crystal	symmetry	case	theory	remark	V/N [Å³/atom]	expt.
Pb4Ti2Sb2O13	Imm2	+1.5% biaxial strain in the (100) plane	DFT-PBE	-	14.3	-
MgAgN	Pnma	-	DFT-PBEsol	-	12.9	-
Sb	Pm-3m	-	DFT (LDA)	-	28.4	volume = 31.55 Å³/atom (diffraction)
Hf	Fm-3m	-	PET-OMat-S (machine-learned potential)	-	22.4	Hf (P63/mmc): volume = 22.35 Å³/atom (diffraction)
InGa2ScN4	P-42m	-	SevenNet-l3i5 (machine-learned potential)	-	13.4	-
HfZr2O6	I4/mmm	-	DFT-PBEsol	-	10.7	-
Ba2ZrRuO6	P4/mmm	-	DFT-PBE	-	14.3	-
ordered Sn0.75Ge0.25	C2/m	-1.5% uniaxial strain along [100]	SevenNet-0 (machine-learned potential)	doubtful: it relaxed to a cell whose proportions differ from the given one's by over 8%	26.3	-
BVC2	P63mc	-	DFT-PBEsol	-	8.8	-
TaW2Nb	F-43m	-	PET-OMat-S (machine-learned potential)	-	17.1	-
rhombohedral barium titanate	R3m	-	rigid-ion Morse (force field)	doubtful	12.8	volume = 12.84 Å³/atom (diffraction)
silica	P6222	-1% biaxial strain in the (0001) plane	PET-MAD-S 1.6 (machine-learned potential)	-	13.6	unstrained SiO2 (P6222): volume = 13.23 Å³/atom (diffraction)
Ag2In2Sn	Cm	-	DFT-PBEsol	-	21.4	-
Ag2InGaTe4	Ama2	-	MACE-MPA-0 (machine-learned potential)	-	33.8	-
In7N2P3As2	Imm2	-	PET-OMat-S (machine-learned potential)	-	23.9	-
CuAsCl4	C2/m	-	r²SCAN+D3(BJ)-ATM	-	23.0	-